DFT results

* Na2ZnSnO4 in I-42m: HSE06 calculated minimum direct band gap 3.25 eV, calculated fundamental gap including spin–orbit effects 3.25 eV
* Bi₆FeNb₃O₁₈ in No. 1: HSE06 volume per atom 13.8 Å^3/atom
* Rb₂CuPd₂S₄ in No. 69: r2SCAN+rVV10 crystal density 4.44 g/cc, signed distance to the hull of all other phases (positive above) 34 meV/atom, atomisation energy per atom 3.78 eV atom⁻¹
* Be₃AlCrVO₈ in No. 11: r2SCAN+U net magnetic moment μ 0.00 μB per atom
* HgGeTe₂ in No. 166: r2SCAN+rVV10 calculated bandgap energy 0.00 eV
* (101̄1) Ni₅P₄ surface in No. 156, non-spin-polarized: r2SCAN γ_surf 0.84 J/m^2
* SrMnVO₅ in No. 15: r2SCAN+U crystal density 4.37 g/cc, signed distance to the hull of all other phases (positive above) 7 meV/atom
* CoCrZrO5 in P-1: r2SCAN+U E_f -2.50 eV atom⁻¹
* IrO₂ in No. 141: r2SCAN max. atomic moment 0.20 μ_B, magnetic polarization J 0.00 T, magnitude of the spin polarization at the Fermi level 0.00 %, magnetic energy difference ΔE = E_other − E_FM (lowest-energy other order) -10.9 meV per magnetic atom
* spinel MgAl₂S₄: r2SCANh volume per atom 18.8 Å^3/atom; vs experiment: MgAl2S4 (Pnma): volume 19.10 Å³/atom (diffraction)
* HfTiPd₆ in No. 225: r2SCAN (remark: the magnetic order is undecided) max. atomic moment 0.32 μ_B, magnetic polarization J 0.03 T, magnitude of the spin polarization at the Fermi level 84 %, magnetic energy difference ΔE = E_other − E_FM (lowest-energy other order) 5 meV per magnetic atom
* orthorhombic perovskite NaMnF₃: r2SCAN+U E_f -2.97 eV atom⁻¹
* Re4Mn in R-3m, double counting: fixed, bands: pbesol, kelvin: 600: PBEsol+DMFT at 600 K with a fixed double counting DMFT magnetic-ion character of the band-edge states (lesser of the two edge values, 0 if there is no gap or a broad band defines it) 0.00 %
* TiCrMnC in P4/mmm: PBEsol bulk modulus 201 GPa
* Fe₃Co₂Ni in No. 123: r2SCAN volume per atom 11.4 Å^3/atom
* CaNiScO₄ in No. 14: r2SCAN+U E_f -2.68 eV atom⁻¹